Q: What does DFT-PBEsol give for the (001) surface of CuSnSbSe3 (space group P21/m) (8.7 Å film)?
A: The surface formation energy is 0.21 J/m².

Q: What does DFT-PBEsol give for the (101) surface of FrCdP (space group P4/nmm) (8.0 Å film)?
A: The surface formation energy is 0.42 J/m².

Q: What does r2SCAN+rVV10 give for N-site C in a sheet of ZrNCl (zirconium nitride chloride) (1 in every 8 substituted) (remark: doubtful: the moment doesn't fit the electron count, so bands are partly filled on this k-mesh)?
A: The total spin magnetic moment of the cell is 0.556 μB and the maximum spin magnetic moment on a single atom is 0.211 μB.

Task: estimate the N12-SX result for the (100) surface plane of Ag$_{2}$BrCl (space group Fmm2, #42) (11.2 Å thick film).
Answer: calculated VBM–CBM gap 2.81 eV

Task: estimate the DFT-r2SCAN result for Al-site Pb in AlInPSb (space group P3m1, #156) (1 in every 9 substituted).
Answer: a 4.298 Å, cell length c 7.024 Å, average distance from the dopant site to its 4 nearest neighbors 2.841 Å and atomic volume change ΔΩ/Ω$_{0}$ 2.161 %

Q: What does DFT-HSE06 give for a neutral W-on-Nb antisite (site 2 of 2) in C$_{5}$Nb$_{2}$WZr$_{2}$ (space group Cm, #8) (cell size N$_{atoms}$ = 30)?
A: The density of states within about 0.4 eV of the Fermi energy is 0.240 states/eV per atom.

Task: estimate the DFT-HSE06 result for Ni-site Co in IrNiV$_{6}$ (space group Pm$\bar{3}$, #200) (1 in every 4 substituted).
Answer: density of states within about 0.4 eV of the Fermi energy 0.644 states/eV per atom

Q: What does BLYP give for MgMn$_{2}$Se$_{6}$Zn$_{3}$ (space group P$\bar{6}$2m, #189)?
A: The density of states within about 0.4 eV of the Fermi energy is 0.073 states/eV per atom, the degree of spin polarisation around E$_{F}$ is 75.87 % and the maximum spin magnetic moment on a single atom is 4.446 μB.

Q: What does DFT-HSE06 give for the (110) surface plane of xenotime holmium phosphate (7.3 Å thick film) (remark: doubtful)?
A: The E$_{vac}$ − E$_{VBM}$ is 8.57 eV.

Task: estimate the vdW-DF-C09 result for a neutral Ti-site vacancy (site 2 of 2) in CNbTi (space group R3m, #160) (cell size N$_{atoms}$ = 24).
Answer: density of states within about 0.4 eV of the Fermi energy 0.657 states/eV per atom

Q: What does DFT-HSE06 give for the (110) surface plane of NaCl-type lithium iodide (8.4 Å thick film)?
A: The mean distance to the closest neighbouring atom is 2.740 Å, the slab thickness between the outermost nuclei is 6.725 Å and the separation of the closest pair of atoms is 2.713 Å.

Task: estimate the SCAN+rVV10 result for Ga-site Cd (site 5 of 6) in AlGa$_{6}$Sb$_{7}$ (space group P1, #1) (1 in every 12 substituted).
Answer: calculated energy gap between occupied and unoccupied states 0.000 eV

Task: estimate the DFT-r2SCAN result for Ca2MgRuO6 (space group C2/m).
Answer: a 9.356 Å, cell length b 5.443 Å and cell length c 5.476 Å

As measured, SrRuO3 (Pnma) has a bulk modulus of 171.7 GPa (polycrystal, 97% dense, ultrasonic pulse-echo).
Q: What does SevenNet-0 (machine-learned potential) give for SrRuO3 (space group R-3m)?
A: The incompressibility is 110 GPa.

Q: What does DFT-r2SCAN give for the (001) surface plane of Au$_{8}$V (space group I4/mmm, #139) (6.0 Å thick film) (remark: not the ground state)?
A: The WF is 4.96 eV.

Q: What does DFT-r2SCAN give for the (10$\bar{1}$0) surface plane of Fe$_{3}$La$_{2}$ (space group P$\bar{3}$m1, #164) (10.5 Å thick film)?
A: The magnetic moment per atom is 1.05 Bohr magnetons per atom.

Task: estimate the DFT-r2SCAN result for a neutral O-site vacancy (site 2 of 4) in AuO$_{8}$RbS$_{2}$ (space group P$\bar{1}$, #2) (relative to the pure elements, supercell of 36 atoms).
Answer: energy of formation 1.60 eV

Task: estimate the GAM result for the (101) surface plane of CoIrTi$_{4}$ (space group P4/mmm, #123) (11.5 Å thick film).
Answer: density of states within about 0.2 eV of the Fermi energy 0.979 states/eV per atom, degree of spin polarisation around E$_{F}$ 1.03 % and maximum spin magnetic moment on a single atom 0.129 μB

Task: estimate the DFT-r2SCAN result for In$_{5}$Sc$_{3}$ (space group Cmmm, #65).
Answer: a 8.893 Å, cell length b 8.980 Å and cell length c 4.511 Å

Task: estimate the r2SCAN+D3(BJ) result for NbPtS$_{2}$SeTe (space group P1, #1).
Answer: average distance from Te to its 3 nearest neighbors 2.776 Å

Task: estimate the PET-OMAD-S (machine-learned potential) result for As-site Ga in As$_{2}$FeZr$_{6}$ (space group P31m, #157) (1 in every 6 substituted).
Answer: substitution energy E$_{sub}$ 1.61 eV

Q: What does DFT-r2SCAN give for F-site Se (next to 1 Hf and 1 Li) in CaF$_{8}$HfLi$_{2}$ (space group I$\bar{4}$, #82) (1 in every 32 substituted)?
A: The total spin magnetic moment of the cell is 1 μB and the maximum spin magnetic moment on a single atom is 0.539 μB.

Task: estimate the PET-OMAD-S (machine-learned potential) result for the (100) surface plane of AgAuHf (space group P4/nmm, #129) (6.9 Å thick film).
Answer: surface formation energy 1.75 J/m²

Q: What does DFT-r2SCAN give for Ag1 Cu1 V3 (space group Fmm2)?
A: The density of states within about 0.4 eV of the Fermi energy is 0.780 states/eV per atom and the ΔE$_{mix}$ vs. I4/mmm V$_{3}$Cu$_{2}$ and I4/mmm V$_{3}$Ag$_{2}$ is 19.84 meV atom⁻¹.